DFT-PBEsol run on ZrPtSi (zirconium platinum silicide) in Pnma finished: lattice parameter a = 6.578 angstrom, b lattice parameter = 3.888 angstrom, c-axis lattice parameter = 7.536 angstrom, ρ = 10.84 g/cm^3, mean NN distance = 2.563 angstrom; vs expt.: a = 6.597, b = 3.902, c = 7.539 Å (quoted from experiment, on the paper's own axes)
PBE+D3(BJ) run on TiMo2ReS8 (titanium molybdenum rhenium sulfide) in Imm2 finished: lattice parameter a = 3.156 angstrom, b lattice parameter = 23.84 angstrom, c-axis lattice parameter = 5.508 angstrom, ρ = 5.470 g/cm^3, mean NN distance = 2.388 angstrom, smallest first-neighbour distance of titanium = 2.384 angstrom
DFT-r2SCAN run on HgZn3S4 (mercury zinc sulfide) in Pm, +1% biaxial strain in the (010) plane finished: lattice parameter a = 6.473 angstrom, b lattice parameter = 3.841 angstrom, c-axis lattice parameter = 6.845 angstrom, ρ = 5.123 g/cm^3, mean NN distance = 2.366 angstrom, smallest first-neighbour distance of zinc = 2.311 angstrom
DFT-PBEsol run on intermetallic Ni2Cu3 in C2/m, +1.5% biaxial strain in the (100) plane finished: lattice parameter a = 8.269 angstrom, b lattice parameter = 2.522 angstrom, c-axis lattice parameter = 6.186 angstrom, ρ = 9.242 g/cm^3, mean NN distance = 2.468 angstrom, smallest first-neighbour distance of nickel = 2.457 angstrom
DFT-r2SCAN run on AlB2-type hafnium diboride in P6/mmm, -0.8% uniaxial strain along [0001] finished: lattice parameter a = 3.139 angstrom, c-axis lattice parameter = 3.450 angstrom, ρ = 11.29 g/cm^3, mean NN distance = 2.042 angstrom, smallest first-neighbour distance of hafnium = 2.502 angstrom, longest Hf bond length in the first coordination shell = 2.502 angstrom; vs expt.: unstrained HfB2 (hexagonal, P6/mmm): a = 3.142, c = 3.476 Å, density = 10.96 g/cm³
DFT (LDA) run on Ce2SnS5 (cerium tin sulfide) in Pbam, +1% biaxial strain in the (100) plane finished: lattice parameter a = 7.402 angstrom, b lattice parameter = 11.08 angstrom, c-axis lattice parameter = 4.001 angstrom, ρ = 5.661 g/cm^3, mean NN distance = 2.661 angstrom, smallest first-neighbour distance of sulfur = 2.581 angstrom
DFT-PBEsol run on PtNiGeSi in Pmc21, -1% biaxial strain in the (001) plane finished: lattice parameter a = 3.481 angstrom, b lattice parameter = 5.836 angstrom, c-axis lattice parameter = 5.468 angstrom, ρ = 10.60 g/cm^3, mean NN distance = 2.334 angstrom, smallest first-neighbour distance of silicon = 2.322 angstrom
DFT-PBEsol run on Mg3Al2O6 (magnesium aluminum oxide) in R3m, -0.8% biaxial strain in the (0001) plane finished: lattice parameter a = 3.123 angstrom, c-axis lattice parameter = 40.63 angstrom, ρ = 3.234 g/cm^3, mean NN distance = 1.915 angstrom, smallest first-neighbour distance of oxygen = 1.803 angstrom, longest O bond length in the first coordination shell = 2.025 angstrom
DFT-PBEsol run on Ni2GeSi in P2_1/m, at 5 GPa finished: lattice parameter a = 5.140 angstrom, b lattice parameter = 3.391 angstrom, c-axis lattice parameter = 5.567 angstrom, ρ = 7.466 g/cm^3, mean NN distance = 2.276 angstrom, smallest first-neighbour distance of silicon = 2.250 angstrom
DFT-PBE run on intermetallic CoAgCu2 in P4/mmm, at 2.5 GPa finished: lattice parameter a = 2.654 angstrom, c-axis lattice parameter = 7.389 angstrom, ρ = 9.380 g/cm^3, mean NN distance = 2.548 angstrom, smallest first-neighbour distance of cobalt = 2.512 angstrom, longest Co bond length in the first coordination shell = 2.654 angstrom
DFT-PBE run on V2CN in P4/mmm finished: lattice parameter a = 2.925 angstrom, c-axis lattice parameter = 4.140 angstrom, ρ = 5.996 g/cm^3, mean NN distance = 2.068 angstrom, smallest first-neighbour distance of nitrogen = 2.068 angstrom, longest N bond length in the first coordination shell = 2.070 angstrom
DFT-r2SCAN run on intermetallic IrPt in Cmmm finished: lattice parameter a = 2.671 angstrom, b lattice parameter = 4.763 angstrom, c-axis lattice parameter = 4.753 angstrom, ρ = 21.27 g/cm^3, mean NN distance = 2.671 angstrom, shortest distance between platinum and a neighbouring atom = 2.671 angstrom
DFT-PBEsol run on Cu2GaAlO4 (copper gallium aluminum oxide) in Pnnm finished: lattice parameter a = 5.054 angstrom, b lattice parameter = 11.36 angstrom, c-axis lattice parameter = 2.910 angstrom, ρ = 5.723 g/cm^3, mean NN distance = 1.874 angstrom, smallest first-neighbour distance of gallium = 1.978 angstrom
DFT-PBEsol run on Na3Bi2 in C2/c finished: lattice parameter a = 8.498 angstrom, b lattice parameter = 8.842 angstrom, c-axis lattice parameter = 8.165 angstrom, ρ = 5.415 g/cm^3, mean NN distance = 3.180 angstrom, β (conventional cell) = 103.2 °
DFT-PBEsol run on manganese monotelluride (MnTe) in P6_3/mmc finished: lattice parameter a = 3.971 angstrom, ρ = 7.172 g/cm^3, mean NN distance = 2.766 angstrom; vs expt.: a = 4.12, c = 6.69 Å (NiAs type); MnTe (hexagonal, P63/mmc): density = 6 g/cm³ (298 K)
DFT-PBEsol run on manganese monoselenide (MnSe) in P6_3/mmc, at 4 GPa (remark: not the ground state) finished: lattice parameter a = 3.669 angstrom, ρ = 6.901 g/cm^3, mean NN distance = 2.529 angstrom, smallest first-neighbour distance of selenium = 2.529 angstrom, longest Se bond length in the first coordination shell = 2.529 angstrom, relative volume variation = -8.225 %; vs expt.: MnSe (NiAs type, P63/mmc) at ambient pressure: a = 3.87, c = 6.3 Å (powder, 4.2 K, neutron diffraction); MnSe (cubic, Fm-3m) at ambient pressure: density = 5.45 g/cm³ (298 K)
DFT-r2SCAN run on Ru2Pt2GeSi3 in Pm, +1.5% biaxial strain in the (001) plane finished: lattice parameter a = 5.754 angstrom, b lattice parameter = 3.248 angstrom, c-axis lattice parameter = 6.311 angstrom, ρ = 10.55 g/cm^3, mean NN distance = 2.435 angstrom, smallest first-neighbour distance of silicon = 2.421 angstrom
PBE+D3(BJ) run on AgSbPCl in Amm2, at 4.5 GPa finished: lattice parameter a = 3.910 angstrom, b lattice parameter = 3.726 angstrom, c-axis lattice parameter = 21.86 angstrom, ρ = 6.176 g/cm^3, mean NN distance = 2.572 angstrom, smallest first-neighbour distance of antimony = 2.616 angstrom
DFT-PBEsol run on rhombohedral germanium(II) telluride, +0.8% biaxial strain in the (0001) plane finished: lattice parameter a = 4.196 angstrom, c-axis lattice parameter = 10.41 angstrom, ρ = 6.284 g/cm^3, mean NN distance = 2.840 angstrom, smallest first-neighbour distance of germanium = 2.840 angstrom, longest Ge bond length in the first coordination shell = 3.133 angstrom; vs expt.: unstrained GeTe (rhombohedral, R3m): a = 4.17, c = 10.71 Å; unstrained GeTe (rhombohedral, low-temperature, R3m): density = 6.2 g/cm³ (experimental density)
DFT-PBE run on MgZnO2 (magnesium zinc oxide) in C2/m finished: lattice parameter a = 10.07 angstrom, b lattice parameter = 3.038 angstrom, c-axis lattice parameter = 5.249 angstrom, ρ = 5.109 g/cm^3, mean NN distance = 2.133 angstrom
DFT-PBEsol run on NbTa3Li2Ag2O12 in R3 finished: lattice parameter a = 5.340 angstrom, c-axis lattice parameter = 27.73 angstrom, ρ = 7.694 g/cm^3, mean NN distance = 1.988 angstrom, smallest first-neighbour distance of lithium = 2.168 angstrom, longest Li bond length in the first coordination shell = 2.263 angstrom
DFT-PBEsol run on RbLiTa2O6 (rubidium lithium tantalum oxide) in Fm-3m, at 2.5 GPa finished: lattice parameter a = 7.933 angstrom, ρ = 7.322 g/cm^3, mean NN distance = 2.148 angstrom
DFT-PBE run on SmO (samarium oxide) in Fm-3m, at 3 GPa finished: lattice parameter a = 4.990 angstrom, ρ = 8.894 g/cm^3, mean NN distance = 2.495 angstrom, smallest first-neighbour distance of samarium = 2.495 angstrom, longest Sm bond length in the first coordination shell = 2.495 angstrom, relative volume variation = -2.715 %; vs expt.: SmO (Fm-3m) at ambient pressure: a = 4.943 Å (powder)
PBE+U run on Mn2BaSb2O7 in C2 finished: lattice parameter a = 10.59 angstrom, b lattice parameter = 4.961 angstrom, c-axis lattice parameter = 8.617 angstrom, β (conventional cell) = 113.7 °